ZrCuHg2 (F-43m): calculated and measured properties

Lattice constant a
- lab: 6.96 Å (diffraction)
- calculated, r²SCAN: 6.693 Å

Volume
- lab: 21.07 Å³/atom (diffraction)
- calculated, PET-MAD-S 1.6 (machine-learned potential): 18.68 Å³/atom
- calculated, r²SCAN: 18.73 Å³/atom
- calculated, PBEsol: 18.19 Å³/atom
- calculated, PBE: 19.23 Å³/atom